DFT results

According to DFT (PBEsol), W2SiGe (Cmmm) has a lowest optical phonon at the zone centre (negative if imaginary) of -146.6 cm⁻¹.

At the MACE-MPA-0 (machine-learned potential) level, NiIrCaP2 (I-4m2) shows a volume of 15 Å³/atom.

At the WC level, zinc-blende CdSe (F-43m) (-1.6% uniaxial strain along [111]) shows a volume of 28 Å³/atom. As measured, unstrained CdSe (P63mc) has a volume of 28.05 Å³/atom (diffraction).

At the HSE06 hybrid DFT level, K2FrF3 (P-3m1) (uniaxial strain ∥ [0001]: +1.2%) shows a lowest optical phonon at the zone centre (negative if imaginary) of 47.54 cm⁻¹.